Computed values

| Formula | Space group | System | Functional | Remark | Atomic volume [Å3/atom] | measured |
|---|---|---|---|---|---|---|
| ordered GaP0.5Sb0.25As0.25 | #8 | (1+1) SL | AM05 | - | 23.2 | - |
| C15 ZrMn2 | Fd-3m | - | DFT-LDA | doubtful | 13.4 | - |
| MoTeSeF | P2/m | 1 + 1 superlattice | PET-MAD-S 1.6 (machine-learned potential) | doubtful: the cells may differ in a second way, such as a distortion that only some of them made, so their differences needn't come from the stated change | 18.2 | - |
| Ga2ZnIr2Co2Fe | #123 | (2+2) SL | GGA-PBEsol | - | 12.4 | - |
| Ga2Zr6CN | #12 | (1+1) SL | SevenNet-0 (machine-learned potential) | - | 17.6 | - |
| Sr3MgSe2S2 | P4mm | 4 + 4 superlattice | GGA-PBEsol | - | 26.3 | - |
| BiRh2SbS2 | #4 | (4+4) SL | GGA-PBEsol | - | 18.7 | - |
| Zn4S2TeSe | I-4 | 1 + 1 superlattice | r²SCAN | - | 22.4 | - |
| Pd4AgAuSn2 intermetallic | #123 | (1+1) SL | PET-MAD-S 1.6 (machine-learned potential) | - | 17.0 | - |
| cesium copper iodide (Cs3Cu2I) | #123 | - | GGA-PBEsol | - | 40.2 | - |
| BaSrMg2Co2Ga4 | P4/mmm | 1 + 1 superlattice | MACE-MPA-0 (machine-learned potential) | - | 21.9 | - |
| TaNbPd | P4/nbm | 2 + 2 superlattice | GGA-PBEsol | - | 17.0 | - |
| Al4Au3SrBaAs | #25 | (1+1) SL | HSE | - | 22.1 | - |
| Zr6MnInBi intermetallic | #174 | - | GGA-PBEsol | - | 21.2 | - |
| barium scandium nitride (BaScN3) | #221 | - | HISS | - | 15.6 | - |
| titanium tin sulfide (TiSnS4) | #115 | (2+2) SL | r²SCAN | - | 21.8 | - |
| Pd2AlGa | P4/mmm | 3 + 3 superlattice | r²SCAN | - | 14.4 | - |
| Hg2ZnTeSe2 | #36 | - | Stillinger-Weber (force field) | - | 28.1 | - |
| ordered Zr0.5Ti0.5Ni2 | #65 | - | r²SCAN | - | 13.2 | - |
| Fe2B | I4/mcm | - | PET-OMat-S (machine-learned potential) | - | 9.0 | volume = 9.24 Å³/atom (diffraction) |
| antiperovskite Sr3SnO | Pm-3m | - | HSE | - | 27.3 | - |
| cadmium titanium silicide (CdTi2Si) | #166 | - | PET-OMAD-S (machine-learned potential) | - | 18.0 | - |
| Ge4N4SO | Cm | - | HSE | - | 14.6 | - |
| ordered CaMgTa0.5Nb0.5N3 | #1 | (2+2) SL | GGA-PBEsol | - | 13.8 | - |
| copper carbide (Cu3C) | #167 | - | r²SCAN | - | 11.2 | - |
| ordered Mg2Zn0.5Hg0.5As2 | #156 | (1+1) SL | WC | - | 20.7 | - |
| barium cadmium antimonide (BaCdSb2) | #129 | - | LC-ωPBE | - | 31.3 | - |
| iron cobalt ruthenium germanide (FeCoRuGe) | #156 | (3+3) SL | HISS | - | 12.4 | - |
| CeKCsI5Br | #8 | (2+2) SL | MACE-MPA-0+D3(BJ) (machine-learned potential) | - | 43.2 | - |
| WNi2 intermetallic | #63 | - | r²SCAN | - | 12.2 | - |
| CdHgSeS | R-3m | 2 + 2 superlattice | PET-OMAD-S (machine-learned potential) | - | 21.3 | - |
| BaSrCaMg intermetallic | #6 | (2+2) SL | r²SCAN | - | 45.8 | - |